First-principles data

HSE06 gives Cs2RbRhF6 (R-3) a calculated lowest direct bandgap of 4.736 eV.

PBEsol+D3(BJ) predicts that monoclinic La₄N₂S₃ (C2/c, monoclinic) (+1.5% [010] uniaxial strain) has a calculated lowest direct bandgap of 1.743 eV.

RS-DDH predicts that tetragonal HfZr₂TiO₈ (P4̄2m, tetragonal) has a calculated lowest direct bandgap of 5.428 eV.

RS-DDH gives monoclinic NaGaSTe (Cc, monoclinic) a calculated lowest direct bandgap of 3.255 eV.

PBEsol predicts that hexagonal ordered Si₀.₅Sn₀.₅ (P6₃mc, hexagonal) has a calculated lowest direct bandgap of 0.292 eV.

r2SCAN50+SOC gives monoclinic KHTe (P2₁/m, monoclinic) a calculated lowest direct bandgap of 5.484 eV.

r2SCAN predicts that tetragonal Hf₂Pt₂GaSb (I4̄2d, tetragonal) has a calculated lowest direct bandgap of 1.110 eV.

M08-HX gives monoclinic SrCaZnS₃ (C2/c, monoclinic) a calculated lowest direct bandgap of 5.622 eV.

HSE06 predicts that rhombohedral AuRhS₂ (R3̄m, rhombohedral) has a calculated lowest direct bandgap of 2.432 eV.

B1WC gives rhombohedral InS (R3̄m, rhombohedral) (-2% (0001) biaxial strain) a calculated lowest direct bandgap of 1.994 eV. As measured, unstrained InS (β, orthorhombic) has a smallest direct gap of 2.58 eV.

revPBE0+SOC predicts that trigonal BaCaAg₂As₂ (P3̄m1, trigonal) (-2% (112̄0) biaxial strain) has a calculated lowest direct bandgap of 1.107 eV, a strain energy of 6.597 meV per atom and an average in-plane stress (tensile positive) of -2.156 GPa.

HSE06 predicts that monoclinic PbZn₃Se₂Te₂ (Cm, monoclinic) (at the lattice parameters of CdZn₃Se₂Te₂) has a calculated lowest direct bandgap of 1.676 eV.

DD-RSH-CAM gives monoclinic CsHS (P2₁/m, monoclinic) a calculated lowest direct bandgap of 6.021 eV.

BEEF-vdW gives monoclinic Cd₂Zn₂SeS₃ (C2, monoclinic) (at the lattice parameters of Mg₂Zn₂SeS₃) a calculated lowest direct bandgap of 1.448 eV.

r2SCAN+SOC predicts that Sr2Y2LiAgSe6 (Amm2) has a calculated lowest direct bandgap of 2.042 eV.

HSE06+D3(BJ) predicts that AsSeBr (P21/m) (on the lattice of AsSeCl) has a calculated lowest direct bandgap of 1.504 eV.

revPBE0 gives BAl6P6As (R3m) a calculated lowest direct bandgap of 2.116 eV, an arithmetic mean of the Voigt and Reuss shear moduli of 51.70 GPa, a Hill-averaged Young's modulus of 130.4 GPa, an elastic tensor component C11 of 160.0 GPa, an elastic tensor component C12 of 56.21 GPa and an elastic tensor component C13 of 47.73 GPa.

DD-r2SCANH gives orthorhombic Ga₃AlP₂As₂ (Pmm2, orthorhombic) (P = 1.5 GPa) a calculated lowest direct bandgap of 2.264 eV.

HSE06 gives rhombohedral Ge₅S₂Se₂Te (R3m, rhombohedral) a calculated lowest direct bandgap of 0.513 eV.

HSE06+D3 gives orthorhombic H₂HgNCl (Pmma, orthorhombic) a calculated lowest direct bandgap of 3.974 eV.

HSE06 predicts that trigonal GaBNP (P3m1, trigonal) (-3% (101̄0) biaxial strain) has a calculated lowest direct bandgap of 1.449 eV.

PBE0 predicts that double perovskite MgLa₂GeO₆ (P = 15 GPa) has a calculated lowest direct bandgap of 6.858 eV.

HSE06 gives rhombohedral Ag₅H₄F (R3̄m, rhombohedral) a calculated lowest direct bandgap of 0.712 eV and a m_h* (harmonic average over directions) of 0.261 m0.

HSE06 predicts that orthorhombic GaAlAsN (Pmc2₁, orthorhombic) has a calculated lowest direct bandgap of 0.727 eV.

HSE06 predicts that cubic YPtSb (F4̄3m, cubic) (-2.25% [111] uniaxial strain) has a calculated lowest direct bandgap of 0.709 eV. In experiments on unstrained YPtSb (F-43m), the band gap is 0.16 eV (high-temperature resistivity).

DD-r2SCANH gives chalcopyrite AgGaSe2 (I-42d) (+2.4% uniaxial strain along [110]) a calculated lowest direct bandgap of 1.564 eV. In experiments on unstrained AgGaSe2 (I-42d), the band gap is 1.83 eV.

LC-ωPBE gives C5N4 (R3c) (at 1.5 GPa) a calculated lowest direct bandgap of 13.29 eV.

AM05 gives tetragonal Rb₂CdF₂Cl₂ (I4/mmm, tetragonal) (P = 1.5 GPa) a calculated lowest direct bandgap of 4.047 eV.

evGW@r2SCAN gives trigonal Y₃GaAl₂N₆ (P3m1, trigonal) a calculated lowest direct bandgap of 3.611 eV.

HSE06 gives monoclinic ZrO₂ (P2₁/c, monoclinic) (-3.6% [010] uniaxial strain) a calculated lowest direct bandgap of 5.600 eV. As measured, unstrained ZrO2 (monoclinic, P21/c) has a smallest direct gap of 5.3 eV (electron energy loss spectroscopy).

B3LYP gives BaPbTe2 (R3m) a calculated lowest direct bandgap of 2.402 eV.

HISS gives rhombohedral Sb₂Se₂Te (R3m, rhombohedral) a calculated lowest direct bandgap of 0.684 eV.